Calculated properties

optB88-vdW gives an atomically thin sheet of platinic oxide a CBM depth below vacuum of 5.76 eV. PBEsol gives trilithium vanadate (P2/c) a computed energy band gap of 2.17 eV. In experiments on Li3VO4 (Pmn21), the optical gap is 3.87 eV (single crystal, UV-visible transmission edge). PET-OMat-S (machine-learned potential) predicts that CuCo4Se8 (F-43m) ((111) biaxial strain, ε = +1%) has an atomic volume of 19.2 A^3/atom. GFN1-xTB (tight binding) predicts that TiMo2WSe8 (P3m1) (uniaxially strained by +2.4% along [11-20]) (remark: doubtful: it relaxed to a cell whose proportions differ from the given one's by over 8%) has an atomic volume of 19.8 A^3/atom. MACE-MPA-0+D3(BJ) (machine-learned potential) gives C8H8OS2 (P-1) ((001) biaxial strain, ε = +0.5%) (remark: doubtful: it relaxed to a cell whose proportions differ from the given one's by over 8%) an atomic volume of 11.2 A^3/atom. In experiments on unstrained C8H8OS2 (P-1), the volume is 10.56 Å³/atom (123 K, diffraction). HSE06 predicts that NiCl3 (R-3c) has a computed energy band gap of 0.00 eV. PET-OMat-S+D3(BJ) (machine-learned potential) gives LaAlSiO (P63mc) (at 2.5 GPa) an atomic volume of 18.8 A^3/atom. SevenNet-0 (machine-learned potential) gives TiPbGe2O7 (C2) a wavenumber of the lowest-lying optical phonon at the Brillouin zone centre (negative if imaginary) of 46.50 cm^-1. r2SCAN+rVV10 predicts that In2Cu2Mg3 (R-3m) has a DOS within ~0.2 eV of E_F of 0.265 states/eV per atom. r2SCAN predicts that Cu3Ag5 (P2/m) has a B_0 of 117 GPa. GW (G0W0 from PBEsol) predicts that C15H10O2 (P-1) (under 1.5 GPa) has a computed min. direct gap of 3.300 eV. PBEsol gives Gd3Fe5O12 (Ia-3d) (remark: doubtful: the run may have ended in a false, metastable or unconverged electronic or spin state) a mass density of 6.841 g cm⁻³, an average distance from each atom to its closest neighbor of 1.945 Å, an a of 12.23 Å and a Fe-site bond distance averaged over the first neighbor shell of 1.891 Å. In experiments on it, the density is 6.46 g/cm³ (garnet, powder, X-ray density, glycine/nitrate ratio 0.5, X-ray diffraction) and a = 12.47 Å (diffraction). HSE06 gives YGe3 (Cmcm) (at 4 GPa) an atomic volume of 19.6 A^3/atom. r2SCAN predicts that Cu3Co (I4/mmm) has a ΔE_f of 0.12 eV per atom. HSE06 gives LiScBaTe3 (P2_1/m) a computed min. direct gap of 1.303 eV. LDA predicts that Zn4IrFe (C2/m) has a DOS within ~0.4 eV of E_F of 0.585 states/eV per atom and a maximum spin magnetic moment on a single atom of 2.442 Bohr magnetons. PBEsol gives CaCrMnP2 (I-4m2) a ΔE_f of -0.78 eV per atom. LDA gives MgSiO3 (P21/c) (+2% biaxial strain in the (100) plane) a directionally averaged hole effective mass (harmonic mean) of 5.573 m₀. r2SCAN gives Ga4Al3P6As (R3m) (on the lattice of In4Al3P6As) an average distance from each atom to its closest neighbor of 2.479 Å and an average Ga-site bond length (4 nearest neighbors) of 2.490 Å. r2SCAN+D3(BJ) gives W3VSe8 (Imm2) a mass density of 8.397 g cm⁻³, an average distance from each atom to its closest neighbor of 2.510 Å, an a of 3.305 Å, a b-axis length of 25.79 Å, a lattice parameter c of 5.729 Å and an average V-site bond length (6 nearest neighbors) of 2.484 Å. r2SCAN predicts that AgSbS (Pnma) (remark: doubtful) has a m_e* of 0.08 m₀. PBEsol predicts that Al2In3B3P8 (P222) ((010) biaxial strain, ε = +2%) (remark: doubtful) has a m_e* of 0.34 m₀. optB88-vdW gives Ba2NiAs2 (I4/mmm) (remark: doubtful: it includes the strain energy of another functional's geometry) a ΔE_f of -0.71 eV per atom. MACE-MPA-0 (machine-learned potential) gives TaPt2Ni (I4/mmm) (+3% uniaxial strain along [001], other dimensions held) an E(ε) − E(0) of 15.55 meV/atom and a uniaxial stress (tension positive) of 10.96 GPa. PBEsol predicts that Sb2Se (C2/m) has a mass density of 5.901 g cm⁻³, an average distance from each atom to its closest neighbor of 2.737 Å, an a of 13.82 Å, a b-axis length of 4.012 Å, a lattice parameter c of 13.42 Å and a β (conventional cell) of 102.8 deg. PBEsol gives Pd8Ge (I4/mmm) a DOS within ~0.2 eV of E_F of 1.124 states/eV per atom, a modulus of rigidity (Hill average) of 42.94 GPa, an aggregate Young's modulus Y (VRH) of 120.2 GPa, an elastic tensor component C11 of 297.0 GPa, an elastic tensor component C12 of 125.4 GPa and an elastic tensor component C13 of 181.0 GPa. LDA gives Al3GaP3As (R3m) (at the lattice parameters of GaAl3P3Sb) an elastic tensor component C13 of 25.87 GPa, an elastic tensor component C33 of 143.4 GPa, an elastic tensor component C44 of 42.26 GPa, a Poisson's ratio (Voigt–Reuss–Hill average) of 0.207, a polycrystalline longitudinal elastic wave velocity v_l of 6.493 km s⁻¹ and a polycrystalline transverse sound velocity of 3.945 km s⁻¹. AM05 gives CoMg3O4 (Cmmm) a magnetization M of 0.38 μ_B/atom. r2SCAN gives SrCaCoMoO6 (P42/m) a DOS within ~0.4 eV of E_F of 0.180 states/eV per atom, a maximum spin magnetic moment on a single atom of 2.679 Bohr magnetons and an energy relative to the I-4 ordering of 5.417 meV/atom. MACE-MPA-0 (machine-learned potential) predicts that Sr2Ga2Bi (Cmmm) (+3% biaxial strain in the (001) plane) has an E(ε) − E(0) of 8.858 meV/atom and an average in-plane stress (tensile positive) of 1.383 GPa. HSE06 predicts that MnNF (Pmn2_1) has a computed energy band gap of 1.31 eV. LDA gives HfZrTi6N8 (Fmmm) a DOS within ~0.4 eV of E_F of 0.401 states/eV per atom.